crystal  symmetry  functional  result  observed
rock-salt barium monoxide  Fm-3m  r2SCANh  V/N 21.2 A^3/atom  -
Sr(NO3)2 (strontium dinitrate)  Pa-3  GGA-PBEsol  static εr 6.3  static permittivity = 5.33 (292 K, at 200 kHz)
GdRh2  Fd-3m  LAK  a 7.662 Å  a = 7.514 Å (C15 Cu2Mg type)
La5Ge3  P63/mcm  GGA-PBE  a 9.027 Å; cell length c 6.938 Å  a = 8.941, c = 6.878 Å